DFT results

crystal	space group	system	theory	atomic volume [Å³/atom]	expt.
C54 TiGe2	Fddd	+0.5% biaxial strain in the (001) plane	r2SCAN+SOC	16.0	unstrained TiGe2 (Fddd): volume 15.97 Å³/atom (diffraction)
Ti4C2PS	P-6m2	-	SOGGA11	12.9	-
In6As2SeS3	C2	-	PBEsol	22.3	-
CuZn6	Fm-3m	-	TM	14.4	-
TiMoC2	R3m	-	HSE06	10.1	-
BaAl2H2	P-3m1	-	PBEsol	17.6	-
RaCd2Sb2	P-3m1	at 2 GPa	PET-MAD-S 1.6 (machine-learned potential)	32.7	-
Rh5Sb3	Cmmm	-	HISS	15.9	-
alpha-AuO2F6	-	at 4 GPa	vdW-DF-C09	11.3	AuO2F6 (P-1) at ambient pressure: volume 13.27 Å³/atom (diffraction)
Zr2ZnC	R-3m	-	r2SCAN	16.7	-
A15 V3Pd	-	-	HSE06	13.5	volume 13.96 Å³/atom (diffraction)
Hf3N4	R-3m	-	PBEsol	11.8	Hf3N4 (I-43d): volume 10.75 Å³/atom (diffraction)
AuInTe2	P1	-1.6% biaxial strain in the (001) plane	PET-OMAD-S (machine-learned potential)	29.1	-
RbGaGeBr2Cl4	C2	-	LDA	28.8	-
CdI2-type SnSe2	-	+1.5% uniaxial strain along [11-20]	rVV10	27.1	unstrained SnSe2 (P-3m1): volume 25.73 Å³/atom (diffraction)
InMnGaF6	P312	-1.5% biaxial strain in the (0001) plane	PET-OMat-S (machine-learned potential)	17.1	-